DFT results

According to hybrid DFT (HSE06), ordered K0.5Rb1.5TlI3 (C2, No. 5) has a calculated electronic band gap of 4.15 eV.

According to DFT (PBEsol), LiPF6 (Fm-3m) has an E_f of -2.78 eV per atom. In experiments on LiPF6 (R-3), the formation enthalpy is -2296 kJ/mol (298.15 K).

According to hybrid DFT (HSE06), SnRu3Zr2 (P-3m1, No. 164) has a calculated E_g^dir of 0.776 eV and a directionally averaged hole effective mass (harmonic mean) of 0.204 mₑ.

According to PBEsol+DMFT, Al3NiW2 (R-3m, No. 166) has a largest long-lived d-shell local moment in the paramagnetic state of 0.000 μB, an instantaneous d-shell moment (maximum over sites) of 0.957 μB and a quasiparticle mass enhancement of 1.035.

At the DFT (PBEsol) level, RhTi3 (Cmcm, No. 63) shows an E_f of -0.45 eV per atom.

At the DFT-LDA level, Ba2As (Fm-3m, No. 225) shows an average DOS within approximately ±0.2 eV of the Fermi level of 1.753 states/eV per atom, a Fermi velocity averaged over the Fermi surface of 2.612 10⁵ m/s, an orientationally averaged unscreened plasma frequency of 3.401 eV and a mean ρ_0 × λ over crystal directions of 14.56 10⁻¹⁶ Ω m².

At the HISS level, Zn2Mg2Ba (I4/mmm, No. 139) shows a calculated electronic band gap of 0.00 eV.

At the TPSS level, W2Ta (Fd-3m, No. 227) shows an average DOS within approximately ±0.2 eV of the Fermi level of 0.891 states/eV per atom.

At the DFT (PBEsol) level, SnCuPdZn (I-4m2, No. 119) shows an average DOS within approximately ±0.2 eV of the Fermi level of 0.292 states/eV per atom, a Fermi velocity averaged over the Fermi surface of 7.878 10⁵ m/s, a G_VRH of 35.11 GPa, a Hill Young's modulus E_H of 96.56 GPa, an elastic stiffness c11 of 162.4 GPa and an elastic stiffness c12 of 124.4 GPa.

According to Stillinger-Weber (force field), ZnHg2SeTe2 (I-4m2, No. 119) has an elastic stiffness c44 of 19.56 GPa, a Poisson's ratio (Voigt–Reuss–Hill average) of 0.342, a longitudinal sound velocity v_l (polycrystalline) of 3.089 km/s, a polycrystalline shear wave velocity of 1.515 km/s and a θ_D^el of 163.1 K.

At the DFT (PBEsol) level, LiCaScF6 (P3) shows an E_f of -3.69 eV per atom.

At the DFT (r2SCAN) level, RhSn2 (Fm-3m) shows an E_f of -0.41 eV per atom.

According to DFT (r2SCAN), ZnPdPtZr (I-4m2, No. 119) has a phonon-limited basal-plane resistivity at 300 K of 33.52 μΩ-cm, a phonon-induced electrical resistivity in the c direction at 300 K of 119.3 μΩ-cm, an electron-phonon coupling parameter of 0.226 and a mean free path l_e of conduction electrons at 300 K of 10.96 nm.

At the DFT (r2SCAN) level, Al2GaSb3 (C2221, No. 20) shows a polycrystalline shear wave velocity of 2.675 km/s and a θ_D^el of 286.7 K.

According to DFT-LDA, CdI2-type GeI2 (biaxially strained by -0.75% in the (0001) plane) (remark: without LO-TO splitting) has an ω_max(Γ) of 184 cm-1.

According to DFT (PBEsol), CdMgZn3S2Te3 (Cm) (remark: doubtful) has a directionally averaged hole effective mass (harmonic mean) of 0.248 mₑ.

According to hybrid DFT (HSE06), AgCu3LuMg (R3m, No. 160) (remark: without LO-TO splitting) has an ω_max(Γ) of 252 cm-1.

According to DFT (PBEsol), Pt2LaSrP2 (P-3m1, No. 164) has a volume of 21.0 Å^3/atom.

According to DFT (r2SCAN), Tl2La3 (Immm, No. 71) has an average DOS within approximately ±0.4 eV of the Fermi level of 0.941 states/eV per atom and a highest zone-center phonon frequency of the computed cell of 117.0 cm-1.

At the MACE-MPA-0 (machine-learned potential) level, BiZn2BaP (F222, No. 22) (remark: doubtful) shows a volume of 24.6 Å^3/atom.

At the PET-MAD-S 1.6 (machine-learned potential) level, Al2InAsSb2 (P3m1, No. 156) shows a volume of 29.0 Å^3/atom.

At the DFT-LDA level, PtSBr2 (P21/m, No. 11) (biaxially strained by -2% in the (100) plane) shows a lowest optical phonon frequency at Γ (imaginary shown as negative) of 47.40 cm-1.

At the DFT (PBEsol) level, CaYAu2Ge2 (P-3m1) shows an E_f of -0.79 eV per atom.

According to DFT (PBEsol), AlSc2Bi2N5 (R3m, No. 160) has a lowest optical phonon frequency at Γ (imaginary shown as negative) of 43.21 cm-1.